DFT results

Task: estimate the WC result for W (space group Im-3m, cubic).
Answer: second-order elastic constant C44 148.6 GPa, Poisson's ratio (Hill) 0.295, longitudinal wave velocity of the polycrystalline aggregate 5.234 km s⁻¹, polycrystalline transverse sound velocity 2.824 km s⁻¹ and θ_D from the mean sound velocity 374.1 K
In the lab, W (Im-3m) shows a C44 of 151.4 GPa (bcc, single crystal, 298 K), a Poisson's ratio of 0.28 (wire), a longitudinal speed of sound of 5.18 km/s (ultrasonic), a transverse speed of sound of 2890 m/s (298 K, annealed) and a Debye temperature of 400 K (compiled low-temperature limit).

Task: estimate the PW91 result for Li8VO6 (space group R-3, rhombohedral).
Answer: computed band gap 0.00 eV

Q: What does SevenNet-l3i5 (machine-learned potential) give for NaAgCuF4 (space group Pc, monoclinic)?
A: The Voigt–Reuss–Hill shear modulus is 10.83 GPa, the isotropic Young's modulus in the Voigt–Reuss–Hill (VRH) scheme is 29.89 GPa, the Poisson's ratio (Hill) is 0.380, the longitudinal wave velocity of the polycrystalline aggregate is 3.464 km s⁻¹, the polycrystalline transverse sound velocity is 1.524 km s⁻¹ and the θ_D from the mean sound velocity is 213.8 K.

Task: estimate the DFT-LDA result for Mg2As2O7 (space group C2/m, monoclinic) (on the lattice of Cd2As2O7).
Answer: computed minimum direct band gap 2.256 eV

Q: What does DFT (PBE) give for Fe3C2Ge (space group P63/mmc)?
A: The total magnetic moment per atom is 0.31 μB per atom.

Task: estimate the DFT (PBEsol) result for Co2GaAl (space group P4/mmm, tetragonal).
Answer: computed band gap 0.00 eV

Task: estimate the DFT (PBEsol) result for L12 PdNi3 (remark: doubtful).
Answer: density 10.17 g/cm^3

Q: What does DFT-LDA give for V3Sb2Se3 (space group P-62m, hexagonal) (remark: doubtful: it includes the strain energy of another functional's geometry)?
A: The enthalpy of formation is -0.16 eV/atom.

Task: estimate the rVV10 result for beta-PdZn (space group P4/mmm, tetragonal) (remark: without LO-TO splitting).
Answer: highest optical phonon frequency at Γ 192 cm-1

Q: What does DFT (PBE) give for PtCoSi (space group F-43m, cubic)?
A: The enthalpy of formation is -0.12 eV/atom.

Task: estimate the LAK result for Co9S8 (space group Fm-3m, cubic) (-3% uniaxial strain along [001], other dimensions held).
Answer: DOS within ~0.4 eV of E_F 0.405 states/eV per atom

Task: estimate the DFT (PBE) result for GeS (space group F-43m) (remark: doubtful: it includes the strain energy of another functional's geometry).
Answer: energy difference ΔE with respect to the Pnma phase 298.2 meV per atom